First-principles data

At the GGA-PBEsol level, c-hafnium(IV) nitride ((110) in-plane biaxial strain of +3%) shows a volume per atom of 11 A^3/atom. Experimentally, unstrained Hf3N4 (I-43d) has a volume of 10.75 Å³/atom (diffraction).